Calculated properties

| crystal | space group | method | volume [Å³ per atom] | lab value |
|---|---|---|---|---|
| EuPO4 | P21/c | B3LYP | 12.2 | volume = 11.73 Å³/atom (diffraction) |
| B2 TmZn | - | MS2 | 20.7 | volume = 21.70 Å³/atom (diffraction) |
| calomel (dimercury dichloride) | - | PBE0 | 30.5 | volume = 27.35 Å³/atom (diffraction) |
| niobium tin carbide MAX phase | - | vdW-DF2 | 17.2 | - |
| fluorite-type barium difluoride | - | revTPSS | 19.9 | volume = 19.86 Å³/atom (diffraction) |
| Cs3Cu2I5 | Pnma, orthorhombic | r2SCANh | 43.6 | volume = 42.57 Å³/atom (diffraction) |
| Li2WO3(TeO3) | P21/c | DFT (r2SCAN) | 12.2 | volume = 12.21 Å³/atom (293 K, diffraction) |
| cadmium thiogallate (CdGa2S4) | - | PBE+D3 | 22.3 | volume = 22.37 Å³/atom (diffraction) |